At the HSE06 hybrid DFT level, RbHS (P21/m) shows a volume of 27.2 A^3/atom.

At the r2SCAN+rVV10 level, NaAlSiSe4 (I222) shows a crystal density of 3.60 g cm⁻³, an E_hull (compound itself excluded from the hull) of -21 meV/atom and a cohesive energy per atom of 3.86 eV per atom.

According to r2SCAN+rVV10 with independent particles and HSE06's gap, at long wavelengths, Hg3Ta2O2F8 (P2_1/c) has an IPA birefringence Δn(0) in the static limit of 0.546 and an index of refraction n(λ → ∞) at the independent-particle level of 2.00.

At the r2SCAN meta-GGA level, Nb3Co2B6 (C2/m) (remark: the magnetic order is undecided) shows a net magnetization of 0.00 μ_B/atom.

At the r2SCAN meta-GGA level, Li2BaW2O8 (P-3) shows an electronic contribution to the dielectric constant of 2.65, a lowest zone-centre optical mode frequency of 52 1/cm and a frequency of the highest optical mode at the Γ point (LO–TO splitting included) of 1026 1/cm.

At the r2SCAN meta-GGA level, Rh2Th3B2N3 (I4/mmm) shows an integrated solar absorptance A_sol of an optically flat surface of 50 %, a negative of the ratio of the real to the imaginary part of the permittivity at 532 nm of 0.00, a 532 nm reflectivity of 36 %, a visible light transmission (VLT) at 10 nm film thickness of 42 %, a polarization contrast in reflectance at 532 nm of 6 points and a plasma frequency anisotropy ωp,mid/ωp,max along the principal axes of 1.

At the r2SCAN meta-GGA level, titanium dioxide (TiO2) (P2_1/c) shows a crystal density of 4.30 g cm⁻³, an E_hull (compound itself excluded from the hull) of 13 meV/atom and a cohesive energy per atom of 6.77 eV per atom. Experimentally, TiO2 (phase not stated) has a density of 4170 kg/m³, or 4.17 g/cm³ (rhombic form) and a cohesive energy of 1916 kJ/mol (atomization enthalpy from thermochemical formation enthalpies).

At the Boltzmann equation in PET-OMat (on a structure that the potential relaxed and DFT didn't) level, yttrium orthovanadate (YVO4) (I4_1/amd) (temperature: 300) shows a MLIP-BTE ⟨κ_lat⟩ at 300 K of 7.00 W m-1 K-1, a κL along the highest-κL direction (BTE, MLIP, 300 K) of 9.50 W m-1 K-1, a MLIP-BTE phonon thermal conductivity at 300 K, minimised over all directions of 5.70 W m-1 K-1, a ratio of maximum to minimum directional lattice thermal conductivity at 300 K from the Boltzmann transport equation with a machine learning interatomic potential of 1.65, a directionally averaged lattice thermal conductivity κL of the isotopically pure crystal at 300 K from the phonon BTE with an ML potential of 7.00 W m-1 K-1 and a mean relative phonon linewidth at 300 K (BTE, machine-learning potential) of 2.2 %. Experiment gives YVO4 (I41/amd) a thermal conductivity of 12.1 W/(m K) (along c, 295 K, quasi-one-dimensional flash method).

According to r2SCAN+rVV10, PdAsP (P-1) has a crystal density of 6.47 g cm⁻³, an E_hull (compound itself excluded from the hull) of 49 meV/atom and a cohesive energy per atom of 4.06 eV per atom.

At the r2SCAN meta-GGA level, ScNb3In2C2 (P3m1) shows a volume of 16.3 A^3/atom.

At the HSE06 hybrid DFT level, (N2O4)(Br2) (P-1) shows a theoretical minimum direct band gap of 3.09 eV.

At the r2SCAN+rVV10 level, PtGeSe (R3) shows a crystal density of 10.45 g cm⁻³, an E_hull (compound itself excluded from the hull) of 6 meV/atom and a cohesive energy per atom of 4.91 eV per atom. Experimentally, PtGeSe (Pca21) has a density of 10.57 g/cm³ (X-ray density).